{"compound": "Ag5AlPd", "space_group": "P1", "system": "P = 12 GPa", "method": "r2SCAN meta-GGA", "longest Pd bond length in the first coordination shell [Å]": 2.902, "relative volume variation [%]": -7.904}
{"compound": "B2MoNb", "space_group": "Amm2", "system": "in the unit cell of CrMoB2", "method": "r2SCAN meta-GGA", "mean nearest-neighbour distance [Å]": 2.021, "Nb-site bond length averaged over the 6 nearest neighbours [Å]": 2.269}
{"compound": "MnPtY", "space_group": "Pmma", "method": "PBEsol+SOC", "remark": "not the ground state", "net magnetization [μB/atom]": 0.5}
{"compound": "orthorhombic CoMnSi", "space_group": "Pnma", "system": "biaxial ε_∥ = +2%, (001) plane", "method": "PET-OMat-S (machine-learned potential)", "strain energy [meV per atom]": 7.712, "⟨σ_∥⟩ (tension positive) [GPa]": 5.120}
{"compound": "Li3VO4 (lithium orthovanadate)", "space_group": "I4/mmm", "system": "in the unit cell of Li3NbO4", "method": "r2SCAN meta-GGA", "computed bandgap [eV]": 0.5, "experimental value": "unstrained Li3VO4 (Pmn21): optical gap 3.87 eV (single crystal, UV-visible transmission edge)"}
{"compound": "Al2BiIrO8", "space_group": "Cmmm", "method": "rSCAN", "density of electronic states g(E) within roughly 0.4 eV on either side of the Fermi level [states/eV per atom]": 0.121, "spin polarisation in the vicinity of the Fermi level [%]": 0.02, "maximum local spin moment [Bohr magnetons]": 1.070}
{"compound": "2H-ScCuO2", "space_group": "P63/mmc", "method": "r2SCAN meta-GGA", "mean atomic volume [Å³/atom]": 13, "experimental value": "volume 12.78 Å³/atom (200 K, diffraction)"}
{"compound": "AuS2Sr", "space_group": "C2/m", "method": "r2SCAN meta-GGA", "mean atomic volume [Å³/atom]": 25}
{"compound": "C4SiTi2W", "space_group": "P3m1", "method": "DFT (PBEsol)", "density of electronic states g(E) within roughly 0.4 eV on either side of the Fermi level [states/eV per atom]": 0.337}
{"compound": "Ba2Pt2Pd2P3", "space_group": "I-4m2", "method": "DFT (PBEsol)", "mean atomic volume [Å³/atom]": 20}
{"compound": "CaMgO10Ti4", "space_group": "Amm2", "method": "MACE-MPA-0 (machine-learned potential)", "lowest zone-center optical phonon frequency (negative if imaginary) [1/cm]": 84.51}
{"compound": "AgCuGeHgS4", "space_group": "I-4", "method": "r2SCAN meta-GGA", "remark": "doubtful: the gap is so narrow that the bands may be inverted", "hole effective mass (harmonic mean over directions) [m₀]": 0.202}
{"compound": "As2Cs2Pt", "space_group": "Cmcm", "method": "r2SCAN meta-GGA", "crystallographic density D_x [g cm⁻³]": 5.872, "mean nearest-neighbour distance [Å]": 2.893, "unit-cell parameter a [Å]": 7.048, "lattice constant b [Å]": 15.01, "c-axis length [Å]": 6.530, "As-site bond length averaged over the 3 nearest neighbours [Å]": 2.480}
{"compound": "C32H16O6", "space_group": "P2_1/c", "system": "P = 1 GPa", "method": "M06-SX", "computed min. direct gap [eV]": 1.720}
{"compound": "FeMnNi4Pt2", "space_group": "P-4m2", "method": "DFT (PBEsol)", "density of electronic states g(E) within roughly 0.4 eV on either side of the Fermi level [states/eV per atom]": 1.302, "spin polarisation in the vicinity of the Fermi level [%]": -1.49, "maximum local spin moment [Bohr magnetons]": 2.963}
{"compound": "Mo3Pd", "space_group": "Pm-3n", "method": "HSE06 hybrid DFT", "incompressibility [GPa]": 275}
{"compound": "MgVN2", "space_group": "P63/mmc", "system": "on the lattice of MgMoN2", "method": "HSE06 hybrid DFT", "maximum local spin moment [Bohr magnetons]": 1.102}
{"compound": "Hf2O8TiV", "space_group": "Pmm2", "system": "[010] axis strained uniaxially by +1.6%", "method": "DFT (PBEsol)", "net magnetization [μB/atom]": 0.1}
{"compound": "AuPTe", "space_group": "Cm", "system": "+2.4% [010] uniaxial strain, lateral dimensions fixed", "method": "PET-OMat-S (machine-learned potential)", "remark": "doubtful: it relaxed to a cell whose proportions differ from the given one's by over 8%", "strain energy [meV per atom]": 5.741, "tension-positive uniaxial stress [GPa]": 2.999}
{"compound": "NbGeC2", "space_group": "P3m1", "method": "DFT (PBEsol)", "ΔE_f [eV/atom]": 0.3}
{"compound": "BaCa3Cu2Pt6", "space_group": "R3m", "method": "HSE06 hybrid DFT", "ΔE_f [eV/atom]": -0.8}
{"compound": "NaCuIn2Se4", "space_group": "Aem2", "method": "vdW-DF-C09", "energy relative to the ordered I-42m structure [meV per atom]": 27.01}
{"compound": "Cl2NbSe2", "system": "nanosheet, ε_yy = +2%, other strain components zero, y in-plane and ⊥ shortest lattice vector", "method": "DFT-LDA", "ionization potential (IP) [eV]": 5.5}
{"compound": "L10 RhV", "system": "P = 12 GPa", "method": "AM05", "mean atomic volume [Å³/atom]": 13, "experimental value": "RhV (P4/mmm) at ambient pressure: volume 13.58 Å³/atom (diffraction)"}
{"compound": "TiMo2", "space_group": "Fd-3m", "method": "MACE-MPA-0 (machine-learned potential)", "mean atomic volume [Å³/atom]": 17}
{"compound": "As2Ca4CdMgP2", "space_group": "Cm", "method": "r2SCAN meta-GGA", "hole effective mass (harmonic mean over directions) [m₀]": 0.620}
{"compound": "CdPb3Zn4Se8", "space_group": "P3m1", "method": "r²SCAN+rVV10", "remark": "doubtful: the gap is so narrow that the bands may be inverted", "hole effective mass (harmonic mean over directions) [m₀]": 0.452}
{"compound": "Cu3Nb2Ni", "space_group": "P6_3/mmc", "system": "in the unit cell of Nb2Cu3Al", "method": "r2SCAN meta-GGA", "density of electronic states g(E) within roughly 0.4 eV on either side of the Fermi level [states/eV per atom]": 1.034}
{"compound": "BaN6 (barium azide)", "space_group": "P2_1/m", "method": "SOGGA11-X", "computed bandgap [eV]": 6.8}
{"compound": "AsSe4Ti", "space_group": "P2/m", "system": "in the unit cell of TiAsS4", "method": "WC", "computed bandgap [eV]": 0.0}
{"compound": "Ca4In3Rh", "space_group": "Pmm2", "method": "AM05", "density of electronic states g(E) within roughly 0.2 eV on either side of the Fermi level [states/eV per atom]": 0.529}
{"compound": "Ti6NiAl", "space_group": "Pm-3", "system": "-0.5% biaxial strain in the (001) plane", "method": "HSE06 hybrid DFT", "mean atomic volume [Å³/atom]": 16}